DFT results

PBEsol gives CdZn4S2Se3 (space group No. 160) (-2.4% equibiaxial strain in (0001)) a hole mass (harmonic mean over directions) of 0.267 m_e, an energy relative to the unstrained cell of 10.84 meV/atom and a mean in-plane stress, positive in tension of -3.196 GPa.
LDA gives Cr2FeGaN (space group No. 123) (+1.2% equibiaxial strain in (001)) a density of states within about 0.2 eV of the Fermi level of 0.891 states/eV per atom, a spin polarisation near the Fermi level of -5.74 %, a largest spin moment on one atom of 0.977 μB, a magnetocrystalline anisotropy (positive for an easy axis) of 0.002 meV/atom, a magnetocrystalline anisotropy per volume (positive for an easy axis) of 0.025 MJ/m³ and an orbital moment of the most magnetic element of 0.062 μB.
PET-OMat-S (machine-learned potential) gives CaIn2 (space group No. 194) (biaxially strained by +4.5% in the (11-20) plane, cell otherwise fixed) an energy relative to the unstrained cell of 26.58 meV/atom and a mean in-plane stress, positive in tension of 3.065 GPa.
rVV10 gives C16H24Cl2N2O4 (space group No. 2) (-1% equibiaxial strain in (001)) a volume of 8.4 Å³ per atom. Experimentally, unstrained C16H24Cl2N2O4 (P-1) has a volume of 8.71 Å³/atom (100 K, diffraction).